Simulation summary

Compound	Symmetry	Functional	Calculated band gap [eV]	experiment
K2ZnO2	Ibam	r2SCAN	2.68	-
Ca3Al2As4	C2/c	HSE06	1.73	-
Na2Hg3S4	Pbca	HSE06	2.21	-
TlCuRh2Se4	R3m	HSE06	0.11	-
ThBeAsN	P4/nmm	HSE06+D3	1.06	-
PbSnI4	C2/m	r2SCAN+rVV10	2.22	-
SrPdCl4	I4/mcm	HSE06	2.52	-
Sc6WO12	R-3	HSE06	4.68	-
GaAlI4	I-4	HSE06	3.48	-
Li2PtSb	F-43m	r2SCAN	0.00	-
ThURh2Pt2	P4/nmm	r2SCAN	0.00	-
LuSI	R-3m	r2SCAN+rVV10	2.68	-
CsAgCu2S2	C2/m	r2SCAN	1.92	-
cristobalite-type BPO4	I-4	GW (G0W0 from r2SCAN)	11.26	-
LaYAl2O6	P2_1/c	DD-r2SCANH with spin-orbit coupling	7.13	-
BiCdO2Br	Amm2	HSE06+D3	3.05	BiCdO2Br (alloy, I4/mmm): band gap 2.76 eV (nanostructure, diffuse reflectance)